Calculations on TlRuO3 in R-3 with HSE06 yield a theoretical lowest direct bandgap of 1.39 eV.
Calculations on Ca(BH4)2 in P-4n2 with HSE06 yield a theoretical lowest direct bandgap of 7.22 eV.
Calculations on Ga2Te5 in I4/m with HSE06 yield a theoretical lowest direct bandgap of 1.55 eV and a theoretical band gap in the presence of spin-orbit coupling of 1.44 eV. When Ga2Te5 (I4/m) is measured, the smallest direct gap is 1.36 eV (film, optical absorption corrected for scattering).
With r²SCAN, we obtain for GeMo2N4 in R3m a theoretical lowest direct bandgap of 0.52 eV.
Calculations on BaMnTaN3 in C2/c with r²SCAN yield a theoretical lowest direct bandgap of 1.15 eV.
Calculations on Mg2SiB48C2 in C222 with HSE06 yield a theoretical lowest direct bandgap of 2.41 eV.
Calculations on Mg3ScAlN4 in P63mc with r²SCAN yield a theoretical lowest direct bandgap of 2.51 eV.
With HSE06, we obtain for Mg3ZnO4 in Cm a theoretical lowest direct bandgap of 4.32 eV.